Simulation summary

| Compound | Space group | Functional | Remark | Highest-frequency Γ mode without LO–TO splitting [cm^-1] | expt. |
|---|---|---|---|---|---|
| InYO$_{3}$ | P6$_{3}$/mmc, #194 | DFT-r2SCAN | has imaginary modes; without LO-TO splitting | 633 | InYO3 (P63cm): highest zone-centre phonon 611 cm⁻¹ (powder, 295 K, Raman) |
| Zr$_{3}$PbO$_{8}$ | I$\bar{4}$2m, #121 | DFT-r2SCAN | without LO-TO splitting | 685 | - |
| Rb2CN2 | C2/m | DFT-r2SCAN | without LO-TO splitting | 2000 | - |
| CoHoSi$_{2}$ | Cmcm, #63 | DFT-r2SCAN | without LO-TO splitting | 445 | - |
| orthorhombic LiVO$_{5}$P | - | r²SCAN+U | without LO-TO splitting | 1151 | - |
| Ga$_{2}$MgI$_{8}$ | C2/m, #12 | r²SCAN+rVV10 | without LO-TO splitting | 250 | - |
| CaBr2·6H2O | P321 | r²SCAN+rVV10 | without LO-TO splitting | 3643 | - |
| CsTlPb | Cm | DFT-r2SCAN | without LO-TO splitting | 110 | - |
| AgMgCr4Se8 | F-43m | DFT-r2SCAN | without LO-TO splitting | 287 | - |
| AlBaF$_{6}$ | Fm$\bar{3}$m, #225 | DFT-r2SCAN | has imaginary modes; without LO-TO splitting | 581 | - |
| scheelite-type CaSeO$_{4}$ | - | DFT-r2SCAN | without LO-TO splitting | 865 | - |
| Mn$_{2}$Ba$_{2}$O$_{5}$ | Pbam, #55 | r²SCAN+U | without LO-TO splitting | 608 | - |
| Ca$_{4}$Sb$_{2}$Te | I$\bar{4}$2d, #122 | r²SCAN+rVV10 | without LO-TO splitting | 216 | - |
| Eu$_{3}$B$_{2}$O$_{6}$ | C2/c, #15 | DFT-r2SCAN | without LO-TO splitting | 1242 | - |